Computed values

Compound & Symmetry & System & Theory & Remark & Result & lab value \\
\hline
SmIrIn2 & Cmcm, orthorhombic & - & DFT-r2SCAN & - & theoretical density 10.63 g/cc; formation energy with respect to competing phases -4 meV/atom; DOS at the Fermi level 0.58 per eV per atom & - \\
pyrochlore Sc2Ge2O7 & - & - & PBE0 & - & calculated direct band gap 6.50 eV; theoretical density 5.23 g/cc; formation energy with respect to competing phases 19 meV/atom & - \\
(001)-oriented FeC3O3S surface & P-1, triclinic & - & DFT-r2SCAN & on (001), next to S & kinetic barrier to dissociative adsorption of H2 gas with the r2SCAN meta-GGA 1.354 eV; final-state energy for H2 dissociation onto adjacent sites (r2SCAN) -0.46 eV; DFT-r2SCAN transition-state energy for bond cleavage in H2 1.35 eV & - \\
ZrOsSi & Pnma & - & DFT-r2SCAN & - & theoretical density 10.58 g/cc; formation energy with respect to competing phases -106 meV/atom; cohesive energy per atom 7.04 eV/atom; DOS at the Fermi level 0.14 per eV per atom & - \\
(10-1)-oriented Fe7In(PO4)8 surface & P1, triclinic & - & r2SCAN+U & perhaps lowered by a distortion & surface energy per unit area 0.69 J/m^2 & - \\
AuSn11O24 & P2/m, monoclinic & - & DFT-r2SCAN & - & theoretical density 7.19 g/cc; formation energy with respect to competing phases 41 meV/atom; cohesive energy per atom 4.67 eV/atom & - \\
(101)-oriented Ti5TaC5 surface & C2/m, monoclinic & slab: large & DFT-r2SCAN & - & r²SCAN ΔE_ads(Cl) -2.58 eV & - \\
Y11Pd4Cd9 & Cmmm & - & DFT-r2SCAN & - & average volume per atom 24.3 Å³/atom & - \\
LuAuO2 & R-3m, rhombohedral & - & DFT-r2SCAN & - & average volume per atom 15.6 Å³/atom & - \\
RaErAuTe3 & Cmcm, orthorhombic & - & r2SCAN+rVV10 & - & average volume per atom 32.2 Å³/atom & - \\
HfTaV4 & F-43m, cubic & - & DFT-r2SCAN & - & rigidity modulus 16 GPa; Young modulus 48 GPa & - \\
ZrFe6Al6 & Immm, orthorhombic & - & DFT-r2SCAN & - & calculated E_gap 0.00 eV & - \\
BiZrO3F & P-1, triclinic & - & DFT-HSE06 & - & calculated E_gap 4.38 eV & - \\
SrGe2 & Pnma & - & DFT-r2SCAN & - & average volume per atom 27.1 Å³/atom & SrGe2 (P-3m1): volume 25.11 Å³/atom (diffraction) \\
Ca8Pt7VF48 & R-3 & - & r2SCAN0 & - & calculated E_gap 4.80 eV & - \\
Pd2In & Pnma & neutral Pd vacancy, Pd-rich & DFT-r2SCAN & - & formation energy 1.01 eV & - \\
Ca2CdO3 & Cmcm, orthorhombic & - & the study of doping limits (r2SCAN, against HSE06's band edges) & - & E_CBM − E_pin for n-type doping -0.44 eV; VBM-referenced Fermi energy at the hole-doping limit 0.11 eV & - \\
NiOsSb4 & P2/m, monoclinic & - & DFT-r2SCAN & - & theoretical density 9.41 g/cc; formation energy with respect to competing phases 49 meV/atom; cohesive energy per atom 3.92 eV/atom; DOS at the Fermi level 0.22 per eV per atom & - \\
LaAg(CO3)2 & Pmc21, orthorhombic & - & DFT-HSE06 & - & net magnetization 0.00 μ_B/atom & - \\
CuMg2AlSe4 & Pmn21 & - & derived from HSE06, and from the study of doping limits (r2SCAN, against HSE06's band edges) & - & width of the Fermi-level window between the doping limits 0.98 eV & - \\
Sr16Ni15MnO48 & Cm & - & r2SCAN+U & - & E_f -1.91 eV/atom & - \\
Li2CuGa2 & R-3m, rhombohedral & - & DFT-r2SCAN & - & E_f -0.27 eV/atom & - \\
(100)-oriented Ba4Pd surface & P2/m, monoclinic & - & DFT-r2SCAN & - & surface energy per unit area 0.26 J/m^2 & - \\
(100)-oriented W3Ru5B2 surface & P4/mbm, tetragonal & - & r2SCAN+rVV10 & - & surface energy per unit area 2.88 J/m^2 & - \\
(10-1)-oriented Na3LiGa4Se6 surface & C2/m, monoclinic & - & r2SCAN+rVV10 & - & surface energy per unit area 0.43 J/m^2 & - \\
Pd4ZnAl3 & R-3m & - & DFT-r2SCAN & - & net magnetization 0.00 μ_B/atom & - \\
SrNb2O6 & Pbam, orthorhombic & - & DFT-r2SCAN & - & rigidity modulus 56 GPa; Young modulus 146 GPa & - \\
Zr3AlC & Cmcm, orthorhombic & dilute Mn solute & DFT-r2SCAN & - & ΔH_sol(Mn) 0.19 eV; dissolution energy of manganese at saturation 0.43 eV; lattice volume change per dissolved manganese atom -1.4 Å³ & - \\
ordered Ge0.5Si0.5O2 & P3121, trigonal & N(O) & the study of a defect (r2SCAN, against HSE06's band edges) & - & E_f(defect) at E_F = (E_V + E_C)/2 for the most favorable chemical potentials 3.17 eV & - \\
CaZrTi2O7 & P-1, triclinic & - & DFT-r2SCAN & - & calculated E_gap 3.43 eV & - \\
Cr5N6 & P63/mcm, hexagonal & Ni(i) & DFT-r2SCAN & - & effective volume of one added nickel atom 9.0 Å³; change in total magnetization of the cell upon insertion of one Ni atom 0.00 Bohr magnetons & - \\
BaCaZn & Cmcm, orthorhombic & - & r2SCAN+rVV10 & - & E_f -0.14 eV/atom & - \\